With DFT-PBE, we obtain for TeSe(100) surface (space group C2) (16.5 Å film) an electron affinity of 4.69 eV.
With r2SCAN+D3(BJ), we obtain for chalcopyrite AlCuS2(110) surface (5.7 Å film) (remark: doubtful: it includes the strain energy of another functional's geometry) an E_surf of 0.76 J/m2.
With DFT (LDA), we obtain for a 2D slab of MoSeTe (remark: doubtful) an ionization energy of 5.20 eV.
With MACE-MPA-0 (machine-learned potential), we obtain for Pb2SnHfO6 (lead tin hafnium oxide) (space group P4mm) a volume of 14.4 Å³/atom.
With DFT-PBEsol, we obtain for 1T-MnLi2O2(0001) surface (20.9 Å film) an E_surf of 0.47 J/m2.
With vdW-DF-cx, we obtain for the (001) surface of CoPtNi (space group P2/m) (12.8 Å film) (remark: doubtful: it includes the strain energy of another functional's geometry) an E_surf of 2.17 J/m2.
Calculations on Cl substituting for Se (site 3 of 10) in Hf2Sn2PtSe10 (space group P3m1) (10% Cl) with rev-vdW-DF2 yield a calculated ε(lowest unoccupied) − ε(highest occupied) of 0.000 eV.
With WC, we obtain for the (11-20) surface of GeSiCSn (space group R3m) (7.4 Å film) an electron affinity of 4.34 eV.
Calculations on Ge2Sc2Se2Te3 (space group Cm) with DFT-HSE06 yield a calculated bandgap of 0.82 eV.
With DFT-PBEsol, we obtain for Ce substituting for La in L12 LaSn3 (space group Pm-3m) (1 in 8) a density of states within about 0.4 eV of the Fermi energy of 0.707 states/eV per atom.
In experiments on MgTiO3 (R-3), the volume is 10.25 Å³/atom (diffraction). With SevenNet-l3i5 (machine-learned potential), we obtain for geikielite (MgTiO3) (space group R-3) a volume of 10.5 Å³/atom.
When bulk Co3B (Pnma) is measured, the band gap is 0 eV (a metal, no gap). With DFT (LDA), we obtain for the (010) surface of Co3B (space group Pnma) (9.8 Å film) a calculated bandgap of 0.00 eV.
Calculations on MnRuP2 (manganese ruthenium phosphide) (space group Pmc21) with r2SCAN+rVV10 yield a total magnetic moment per atom of 0.27 μB/atom.
With DFT-PBEsol, we obtain for N at the O position (site 2 of 2) in Na2AgCuO4 (sodium silver copper oxide) (space group P-1) (1 in 12) a net spin magnetisation per cell of 1 μB and a largest atomic spin magnetic moment of 0.299 μB.
With SCAN, we obtain for GaBP2(11-20) surface (space group P3m1) (5.2 Å film) (remark: doubtful: it includes the strain energy of another functional's geometry) an E_surf of 0.73 J/m2.
In experiments on CrP (Pnma), a = 5.36, b = 3.11, c = 6.02 Å (on the paper's own axes). With DFT-PBEsol, we obtain for MnP-type CrP a unit-cell parameter a of 5.280 Å, a lattice constant b of 3.017 Å and a length of lattice vector c of 5.890 Å.